Simulation summary

Q: What does MACE-MPA-0 (machine-learned potential) give for Li$_6$CS [#187]?
A: The volume is 12.1 Å^3/atom.

Task: estimate the DFT-PBE result for Cu$_2$PdAuCe$_4$ [#47] (at 3 GPa).
Answer: volume 20.6 Å^3/atom

Q: What does DFT (r2SCAN) give for Sn$_4$Ge$_4$SeTe$_7$ [#8] (-2.25% biaxial strain in the (100) plane)?
A: The volume is 29.9 Å^3/atom.

In experiments on SiO2 (P42/mnm), the volume is 7.75 Å³/atom (diffraction).
Q: What does PBE+D3(BJ) give for stishovite (SiO2) [P42/mnm]?
A: The volume is 7.9 Å^3/atom.